## zinc nitride ZnN6 [C2, monoclinic]
MGGAC results
remark: doubtful
effective mass of electrons: 1.43 m_0

## K2OsO2Cl4 [I4/mmm]
MS0 results
cell volume per atom: 24.1 Å³/atom
measured: volume = 23.76 Å³/atom (diffraction)

## Pb4Se2STe [Cm, monoclinic], -1% [001] uniaxial strain
DFT-HSE06 results
cell volume per atom: 29.8 Å³/atom

## rubidium cadmium bismuth fluoride RbCdBiF6 [P312, trigonal]
SevenNet-0 (machine-learned potential) results
formation energy: -2.41 eV/atom

## PtAuAgZn intermetallic [P4mm, tetragonal]
vdW-DF3-opt2 results
N(E) within ~0.2 eV of E_F: 0.268 states/eV per atom
⟨v_F⟩: 10.14 10⁵ m/s

## Y3PdHg2 intermetallic [P-3m1, trigonal]
DFT-PBEsol results
formation energy: -0.68 eV/atom

## NbTl2FrSe2S2 [Fmm2, orthorhombic]
PET-MAD-S 1.6 (machine-learned potential) results
formation energy: -0.99 eV/atom

## tin zinc selenide SnZnSe2 [R3m, rhombohedral], at p = 4 GPa
DFT (LDA) results
softest optical mode frequency at q = 0 (negative if unstable): 42.00 cm^-1

## Tl2K2SeS3 [Fmm2, orthorhombic]
DFT-r2SCAN results
remark: doubtful
effective mass of electrons: 0.32 m_0

## magnesium zinc cadmium oxide Mg4ZnCdO6 [C2/m, monoclinic]
DFT-r2SCAN results
average bond length from Cd to its 6 closest atoms: 2.268 angstrom
average bond length from Zn to its 6 closest atoms: 2.157 angstrom

## palladium (Pd) [Cmcm, orthorhombic]
DFT-PBEsol results
cell volume per atom: 14.6 Å³/atom
measured: Pd (Fm-3m): volume = 14.71 Å³/atom (diffraction)

## HgAg2SiSe3Te [Cm, monoclinic], ε_biax = +1.5% in the (001) plane
DFT-PBEsol results
softest optical mode frequency at q = 0 (negative if unstable): 14.82 cm^-1